Computed values

As measured, TlInTe2 (I4/mcm) at ambient pressure has a volume of 32.38 Å³/atom (diffraction).
Q: What does hybrid DFT (HSE06) give for tetragonal TlInTe2 (I4/mcm) (at 4.5 GPa)?
A: The average volume per atom is 29 Å^3/atom.

Q: What does DFT (r2SCAN) give for InAl3BiAs3 (Pm) (remark: without LO-TO splitting)?
A: The highest phonon wavenumber at q = 0 (without LO–TO splitting) is 355 cm-1.

Task: estimate the DFT-PBEsol result for Cu2CdHfSe2Te2 (Fmm2) (+1% biaxial strain in the (001) plane) (remark: doubtful).
Answer: static k value 14

Q: What does MACE-MPA-0+D3(BJ) (machine-learned potential) give for SrMgTi2O6 (Fm-3m)?
A: The VRH shear modulus G is 98.38 GPa, the polycrystalline Young's modulus (Hill) is 250.9 GPa, the ω_max(Γ) of the simulation cell is 884.8 cm-1, the polycrystalline Poisson's ratio ν (Hill average) is 0.275, the speed of sound (longitudinal, polycrystalline) is 8.546 km/s and the S-wave velocity of the polycrystalline material is 4.759 km/s.

Task: estimate the hybrid DFT (HSE06) result for BaRh2Cd (R-3m).
Answer: average volume per atom 25 Å^3/atom

Task: estimate the DFT (r2SCAN) result for MgPb2S2Se (Immm).
Answer: average volume per atom 25 Å^3/atom

Task: estimate the vdW-DF3-opt1 result for Nb2Pb (I4/mmm).
Answer: density of states N(E) averaged over approximately EF ± 0.2 eV 0.468 states/eV per atom and mean magnitude of the group velocity on the Fermi surface 4.463 10⁵ m/s

Q: What does DFT-PBEsol give for SrNbNO2 (I4cm) (+0.5% uniaxial strain along [110])?
A: The average volume per atom is 13 Å^3/atom.